{"formula": "SnGe2Te3", "sg": "Immm", "xc": "PET-OMat-S (machine-learned potential)", "average volume per atom [Å³ per atom]": 29}
{"formula": "SnI2", "case": "two-dimensional structure", "xc": "PBE", "ionisation energy [eV]": 6.0}
{"formula": "ZnTe", "sg": "F-43m", "case": "+1.5% biaxial strain in the (001) plane", "experimental value": "unstrained ZnTe (cubic, F-43m): band gap 2.26 eV (300 K)", "xc": "GW (G₀W₀@PBE)", "computed energy band gap [eV]": 1.8}
{"formula": "ZnGeAs2", "sg": "R3m", "experimental value": "ZnGeAs2 (I-42d): transverse speed of sound 2.73 km/s, Debye temperature 263 K (from elastic constants)", "xc": "PBE", "vL (polycrystal) [km s⁻¹]": 4.304, "S-wave velocity of the polycrystalline material [km s⁻¹]": 2.335, "θD from elastic constants [K]": 269.8}
{"formula": "anatase TiO2", "sg": "I41/amd", "experimental value": "smallest direct gap 3.5 eV (anatase)", "xc": "B3LYP", "computed min. direct gap [eV]": 4.237}
{"formula": "D022 NbAl3", "case": "pressurized to 6 GPa", "xc": "PBEsol", "electronic DOS in a window of about ±0.2 eV centered on the Fermi energy [states/eV per atom]": 0.126}
{"formula": "delta-WN", "sg": "P-6m2", "case": "+3.6% uniaxial strain along [1-100], other dimensions held", "xc": "PBE", "frequency of the lowest Γ-point optical mode (negative values denote imaginary frequencies) [1/cm]": 398.2}
{"formula": "PbGeS2Se2", "case": "two-dimensional structure, +0.8% in-plane biaxial strain", "xc": "LDA", "electronic DOS in a window of about ±0.2 eV centered on the Fermi energy [states/eV per atom]": 0.271, "strain energy per atom [meV/atom]": 1.399, "average in-plane stress σ2D (+ tensile, − compressive) [N/m]": 0.734}
{"formula": "TaMoS2Se2", "sg": "P3m1", "case": "+2.25% shear strain between [1-100] and [11-20]", "xc": "LDA", "computed energy band gap [eV]": 0.0}
{"formula": "PbLaSn2O6", "sg": "R32", "xc": "SevenNet-l3i5 (machine-learned potential)", "remark": "without LO-TO splitting", "top zone-centre optical mode [1/cm]": 428}
{"formula": "InGa2Al3N6", "sg": "P3m1, #156", "case": "(10-10) plane strained biaxially by -1.6%", "xc": "r2SCAN", "low-frequency dielectric constant": 9}
{"formula": "Ag2CuSn", "sg": "Pmn2_1, #31", "xc": "r2SCAN", "electronic DOS in a window of about ±0.2 eV centered on the Fermi energy [states/eV per atom]": 0.260}
{"formula": "Cu15Al4", "sg": "P4/mmm, #123", "case": "(001) plane strained biaxially by +4.5%", "xc": "r2SCAN", "electronic DOS in a window of about ±0.4 eV centered on the Fermi energy [states/eV per atom]": 0.295, "⟨σ∥⟩ (tension positive) [GPa]": 1.535}
{"formula": "CoCrO3", "sg": "R32, #155", "xc": "PET-OMat-S (machine-learned potential)", "K0 [GPa]": 202}
{"formula": "Mo2STe3", "sg": "Imm2, #44", "xc": "optB88-vdW", "average volume per atom [Å³ per atom]": 25}
{"formula": "Si4GeC3", "sg": "P-43m, #215", "xc": "PET-OMat-S (machine-learned potential)", "frequency of the lowest Γ-point optical mode (negative values denote imaginary frequencies) [1/cm]": 202.0}
{"formula": "V2CO", "sg": "P-6m2, #187", "xc": "PBEsol+U", "average volume per atom [Å³ per atom]": 9}
{"formula": "Ru3Rh", "sg": "Pm-3m", "xc": "PET-OMat-S (machine-learned potential)", "average volume per atom [Å³ per atom]": 14}
{"formula": "δ′-NbN", "sg": "P63/mmc", "case": "started as NiAs type", "experimental value": "volume 10.55 Å³/atom (diffraction)", "xc": "SevenNet-l3i5 (machine-learned potential)", "average volume per atom [Å³ per atom]": 11}
{"formula": "Y3Si6N11", "sg": "P4bm, #100", "case": "pressurized to 12 GPa", "xc": "HSE06@PBE", "computed energy band gap [eV]": 4.4}
{"formula": "rokühnite (H4FeO2Cl2)", "experimental value": "saturation moment per atom 0.4722 μB (in a saturating field, 4 K, static-field magnetization)", "xc": "r2SCAN", "magnetization M [μB per atom]": 0.4}
{"formula": "HfSiCSn", "sg": "P3m1", "xc": "rev-vdW-DF2", "ρ [g cm⁻³]": 7.896, "avg. NN distance rNN [angstrom]": 2.323, "unit cell dimension a [angstrom]": 3.213, "unit-cell edge length c [angstrom]": 23.81, "d_avg (Hf site to first-shell neighbours) [angstrom]": 2.821}
{"formula": "Pb2BeS2Se", "sg": "P3m1", "xc": "HSE06", "computed min. direct gap [eV]": 1.537}
{"formula": "Mg4Co7As6", "sg": "Im-3m, #229", "xc": "PBE", "average volume per atom [Å³ per atom]": 14}